Simulation summary

Measurements on GaCl3 (C2/m) find a formation enthalpy of -1.36 eV/atom (298 K, thermochemical tables). gallium trichloride (GaCl₃) [#12] was studied in B3LYP (remark: it relaxed far from the starting structure), where its formation energy per atom equals -1.25 eV/atom.
zircon dysprosium vanadate was studied in HSE06+D3, where its formation energy per atom equals -3.15 eV/atom.
Experimentally, Ag2RbSbS4 (P3221) has a = 6.63, c = 16.7 Å (crystal structure determination). Within B3LYP, Ag₂RbSbS₄ [#154] is found to have a lattice constant a of 6.840 angstrom and a c lattice constant of 17.208 angstrom.
thulium phosphate (TmPO₄) [#141] was studied in GGA-PBE (remark: the highest of several in any direction), where its wavenumber of the LO mode at the zone centre equals 1144 cm-1.
When BaMoO4 (I41/a) is measured, the bulk modulus is 56 GPa (scheelite, high-pressure synchrotron powder X-ray diffraction). Within r2SCAN0, scheelite-type barium molybdate [#88] is found to have an incompressibility of 66 GPa.
As measured, Rh2Ho (Fd-3m) has a = 7.426 Å (C15 Cu2Mg type). cubic Laves phase Rh₂Ho was studied in RPBE, where its lattice constant a equals 7.579 angstrom.
double perovskite barium nickel tungstate was studied in vdW-DF-cx (remark: in its own antiferromagnetic order), where its magnetic moment equals 0.00 μ_B/atom.
ZrGeTe₄ [#36] was studied in BEEF-vdW, where its formation energy per atom equals -0.51 eV/atom.